{"compound": "S", "space_group": "P42/mnm, #136", "method": "LDA", "V/N [Å³ per atom]": 20, "observed": "S (Fddd): volume 25.52 Å³/atom (diffraction)"}
{"compound": "YAlO3", "space_group": "P21/m, #11", "method": "r2SCAN+D3(BJ)", "calculated minimum direct energy gap [eV]": 3.304}